crystal	space group	measured	method	remark	heat of formation [eV per atom]
Lu12MnFe2Pb2	I4/mmm	-	PBE	-	-0.21
IrCo2Si6	P-3m1	-	LAK	doubtful: it includes the strain energy of another functional's geometry	-0.26
ordered W0.75Mo0.25	R-3m	-	PET-OMat-S (machine-learned potential)	-	-0.01
YSc2In2N5	Cm	-	SevenNet-0 (machine-learned potential)	-	-1.01
BaPbZr2O6	Pmm2	-	LDA	-	-3.24
Hf3VO8	Pmmm	-	vdW-DF-cx	doubtful: it includes the strain energy of another functional's geometry	-3.40
ordered Hf0.5Zr0.5S2	P-4m2	-	rev-vdW-DF2	doubtful: it includes the strain energy of another functional's geometry	-1.50
Ca2MgH4Bi2O10	P-1	-	PBEsol	-	-1.63
Sr2TiSnO6	P4/mmm	-	BLYP	doubtful: it includes the strain energy of another functional's geometry	-2.72
ordered Ge0.5Si0.5O2	P2_1	-	PBE	-	-2.12
TiSnSe4	P2/m	-	r2SCAN+rVV10	doubtful: it includes the strain energy of another functional's geometry	-0.79
ordered Ta0.2Nb0.8C	P-6m2	-	PET-OMAD-S (machine-learned potential)	-	-0.25
ZrTiI8	P2	-	PBE	doubtful: it includes the strain energy of another functional's geometry	-1.03
calcite-type TiBO3	R-3c	-	TPSS	doubtful: it includes the strain energy of another functional's geometry	-2.62
Cd3SSeTe	P3m1	-	PET-OMAD-S (machine-learned potential)	-	-0.49
MoMnB8	P2/m	-	PBE	-	-0.21
HfTa2NbSi4	Pmm2	-	rev-vdW-DF2	doubtful: it includes the strain energy of another functional's geometry	-0.32
rocksalt TaC	Fm-3m	formation enthalpy = -144.1 kJ/mol (compiled thermochemical value)	PBEsol	-	-0.67
WSO6	P4mm	-	LDA	doubtful: it includes the strain energy of another functional's geometry	-1.70
PbCdCl4	P4/mmm	-	PBE	-	-1.04
HfSi2C3	P3m1	-	rVV10	-	0.45
NbOsO4	Cmmm	-	SCAN	doubtful: it includes the strain energy of another functional's geometry	-1.78
NbW3	Pm-3m	-	r2SCAN	doubtful: it includes the strain energy of another functional's geometry	0.55
D022 TaNi3	I4/mmm	-	PET-OMat-S (machine-learned potential)	-	-0.35
GaIn2Sb3	P3m1	-	PET-OMat-S (machine-learned potential)	-	-0.10
TaMnFe4	P-6m2	-	SevenNet-l3i5 (machine-learned potential)	-	-0.11
ordered Hf1.5Zr0.5N	Cc	-	PBEsol	doubtful: it includes the strain energy of another functional's geometry	-1.39
Sc3InAlN5	R3m	-	PET-OMat-S (machine-learned potential)	-	-1.31
Mn3Pt2Si	I-42d	-	PBE	-	-0.29
SnReS4	P-6m2	-	PBEsol	doubtful: it includes the strain energy of another functional's geometry	-0.17
Sc2Co17B3	R-3m	-	PBE	-	-0.06
MnB2ZrO6	R-3	-	PBE	-	-2.52